crystal; space group; method; result; experiment
Hg2GeSiP4; I-4; HSE06; "calculated direct gap Eg^dir 1.43 eV; calculated fundamental gap including spin–orbit effects 1.42 eV; volumetric mass density 5.98 g/cm^3; energy above the convex hull of competing phases 0 meV atom⁻¹"; -
ZnInAsSe; R3m; HSE06; "calculated direct gap Eg^dir 1.02 eV; calculated fundamental gap including spin–orbit effects 0.89 eV"; -
NaLiSiB3; P63mc; HSE06; calculated direct gap Eg^dir 2.01 eV; -
rhombohedral Cs11TlBi4O12; No. 146; HSE06; "calculated direct gap Eg^dir 3.59 eV; calculated fundamental gap including spin–orbit effects 3.30 eV; volumetric mass density 5.50 g/cm^3; energy above the convex hull of competing phases 3 meV atom⁻¹"; -
rock-salt SrO; Fm-3m; HSE06; calculated direct gap Eg^dir 4.88 eV; smallest direct gap = 5.79 eV (NaCl type, single crystal, 2 K, direct gap at X point)
trigonal Ba2AlNbO6; No. 164; HSE06; "calculated direct gap Eg^dir 4.28 eV; calculated fundamental gap including spin–orbit effects 4.27 eV"; -
MgZn4O5; Pna21; HSE06; calculated direct gap Eg^dir 2.97 eV; Zn0.8Mg0.2O (alloy, Fm-3m): smallest direct gap = 4.73 eV (film, abstract says band gap)
triclinic GaClF2; No. 2; HSE06+D3; "calculated direct gap Eg^dir 4.64 eV; calculated fundamental gap including spin–orbit effects 4.63 eV; volumetric mass density 3.34 g/cm^3; energy above the convex hull of competing phases 22 meV atom⁻¹"; -
rhombohedral Tl4RhNb3O14; No. 166; r2SCAN; calculated direct gap Eg^dir 0.29 eV; -
tetragonal Cu3PSe4; No. 121; HSEsol; "calculated direct gap Eg^dir 1.27 eV; calculated fundamental gap including spin–orbit effects 1.16 eV; volumetric mass density 5.58 g/cm^3; energy above the convex hull of competing phases 8 meV atom⁻¹"; Cu3PSe4 (Pmn21): optical gap = 1.4 eV (at room temperature, by diffuse reflectance, on a powder), band gap = 1.35 eV (optical band gap)
Cs6Br7; P2/m; HSE06; calculated direct gap Eg^dir 3.25 eV; -
rhombohedral V2Mo2O11; No. 166; HSE06; "calculated direct gap Eg^dir 1.76 eV; calculated fundamental gap including spin–orbit effects 1.74 eV"; -
AlSi2C2N; P63mc; HSE06; calculated direct gap Eg^dir 5.37 eV; -
SrCaY2F10; I4/mmm; r2SCAN+rVV10; calculated direct gap Eg^dir 6.90 eV; -
monoclinic LiAgZnGeO4; No. 7; HSE06; "calculated direct gap Eg^dir 3.07 eV; calculated fundamental gap including spin–orbit effects 2.60 eV"; -
hexagonal BaHgSe; No. 194; HSE06; "calculated direct gap Eg^dir 0.70 eV; calculated fundamental gap including spin–orbit effects 0.54 eV"; -
MgTa2O6; P42/mnm; HSE06; "calculated direct gap Eg^dir 4.50 eV; calculated fundamental gap including spin–orbit effects 4.46 eV; volumetric mass density 7.82 g/cm^3; energy above the convex hull of competing phases -37 meV atom⁻¹"; band gap = 4.28 eV (absorption edge in optical transmission)
orthorhombic CdAl2SeS3; No. 62; HSE06+D3; "calculated direct gap Eg^dir 2.99 eV; calculated fundamental gap including spin–orbit effects 2.99 eV; volumetric mass density 3.56 g/cm^3; energy above the convex hull of competing phases 104 meV atom⁻¹"; -
LaCu3S3; Pnma; HSE06+D3; "calculated direct gap Eg^dir 2.01 eV; calculated fundamental gap including spin–orbit effects 1.89 eV; volumetric mass density 6.00 g/cm^3; energy above the convex hull of competing phases 0 meV atom⁻¹"; -
orthorhombic Cu3InGa7AlAs6S6; No. 25; r2SCAN; calculated direct gap Eg^dir 0.57 eV; -
monoclinic Ca2FeNbO6; No. 14; r2SCAN+U; calculated direct gap Eg^dir 2.62 eV; -
Sc2SeSCl2; P2/c; r2SCAN+D4; calculated direct gap Eg^dir 2.05 eV; -
orthorhombic GeSCl2; No. 33; HSE06; "calculated direct gap Eg^dir 4.66 eV; calculated fundamental gap including spin–orbit effects 4.59 eV; volumetric mass density 1.87 g/cm^3; energy above the convex hull of competing phases 8 meV atom⁻¹"; -
tetrarooseveltite (BiAsO4); -; HSE06; "calculated direct gap Eg^dir 4.58 eV; calculated fundamental gap including spin–orbit effects 3.86 eV; volumetric mass density 7.62 g/cm^3; energy above the convex hull of competing phases 17 meV atom⁻¹"; density = 7.64 g/cm³ (tetrarooseveltite, scheelite type, from X-ray cell)